When F6GaRb3 (#2) is calculated with PET-MAD-S 1.6+D3(BJ) (machine-learned potential), the volume is 17.8 Å³ per atom.
When MoPd5 (Cmmm) is calculated with DFT-r2SCAN, the volume is 14.9 Å³ per atom.
In the lab, KNaTe (Pnma) shows a volume of 33.78 Å³/atom (diffraction). When KNaTe (#216) is calculated with DFT-PBEsol, the volume is 38.4 Å³ per atom.
When Ca2Ge2NiRu (#115) is calculated with r2SCAN+rVV10, the volume is 19.3 Å³ per atom.
We ran DFT-r2SCAN on Mo4TaTi (#65) and found that its volume is 16.0 Å³ per atom.
When SrBaNH (R3m) is calculated with r2SCAN-L, the volume is 21.6 Å³ per atom.
We ran DFT-r2SCAN on ordered BeZn0.5Cd0.5Se2 (#7) and found that its volume is 21.0 Å³ per atom.
When Ba4OSb2 (I4/mmm) is measured, the volume is 33.55 Å³/atom (diffraction). When Ba4OSb2 (#107) is calculated with PET-OMAD-S (machine-learned potential), the volume is 35.5 Å³ per atom.
We ran DFT-PBEsol on Au2NaPSe4 (#23) (at p = 1.5 GPa) and found that its volume is 23.3 Å³ per atom.
Experiment gives SnO2 (P42/mnm) a volume of 11.91 Å³/atom (diffraction). We ran MACE-MPA-0 (machine-learned potential) on rutile stannic oxide (#136) and found that its volume is 12.5 Å³ per atom.
We ran r2SCAN+D3(BJ) on C3Nb3Ta2V (#156) and found that its volume is 13.3 Å³ per atom.
When ordered Cd0.4Hg0.4Zn0.2S (#160) (biaxially strained by -0.75% in the (0001) plane) is calculated with DFT-HSE06, the volume is 24.3 Å³ per atom.
We ran DFT-r2SCAN on BaI6LaNa (#143) and found that its volume is 39.0 Å³ per atom.
When ordered Cs0.5Na0.5LiTe (#99) is calculated with DFT-PBEsol, the volume is 31.6 Å³ per atom.
When ordered YNi2GeSb0.5As0.5 (#38) is calculated with DFT-HSE06, the volume is 16.7 Å³ per atom.
In experiments on unstrained PtS (P42/mmc), the volume is 18.36 Å³/atom (diffraction). We ran DFT-r2SCAN on tetragonal platinum monosulfide (biaxially strained by -2.4% in the (110) plane) and found that its volume is 18.5 Å³ per atom.